Crystal  Symmetry  System  Functional  Remark  Result  expt.
Ge₂Pd₆Si  P6̄2c, No. 190  -  SevenNet-l3i5 (machine-learned potential)  -  volume 15.2 Å³ per atom  -
HgSe₆Te₂Zn₇  Amm2, No. 38  -  Stillinger-Weber (force field)  -  lowest optical phonon at the zone centre (negative if imaginary) 50.94 cm⁻¹  -
Cr2WMoN4  Cm  +2.4% biaxial strain in the (100) plane  RPBE  -  density of states within about 0.2 eV of the Fermi level 0.602 states/eV per atom  -
bct Sn  I4/mmm  +2.4% biaxial strain in the (110) plane  LAK  -  volume 30.3 Å³ per atom  unstrained Sn (I4/mmm): volume = 29.51 Å³/atom (diffraction)
Ag₂InO₅Ta  P4mm, No. 99  under an applied pressure of 5 GPa  revPBE  -  density of states within about 0.2 eV of the Fermi level 0.041 states/eV per atom  -
In2SeS  -  sheet  HSE06@PBE  doubtful  electron affinity 4.18 eV  -
Hf2Zr2TiO10  R-3m  -  r2SCAN+rVV10  -  calculated smallest direct gap 2.476 eV  -
Cd₂MgO₄Sn  Pmm2, No. 25  +0.8% isotropic strain within the (001) plane  DFT-PBE  -  volume 16.5 Å³ per atom  -
MgTe₂Zn  P3m1, No. 156  +2.4% isotropic strain within the (0001) plane  GLLB-SC  -  hole mass (harmonic mean over directions) 0.374 m_e  -
Ba₂O₆PbZr  Fm3̄m, No. 225  (111) in-plane biaxial strain of +2%, no out-of-plane cell relaxation  MACE-MPA-0 (machine-learned potential)  -  energy relative to the unstrained cell 11.34 meV/atom; mean in-plane stress, positive in tension 5.462 GPa  -
WS2  -  sheet, +3% uniaxial strain along a shortest lattice vector  DFT-PBE  -  work function 5.74 eV  -
AgCuNiSn  R3m, No. 160  -  PET-OMat-S (machine-learned potential)  -  volume 15.6 Å³ per atom  -